Simulation summary

Crystal, Space group, Theory, Result, measured
Ca3 Pb13 Pd4, Pmma, r²SCAN, bulk modulus 51 GPa, -
C, Immm, r2SCAN+rVV10, volume 10.2 Å³ per atom, volume 10.30 Å³/atom (diffraction)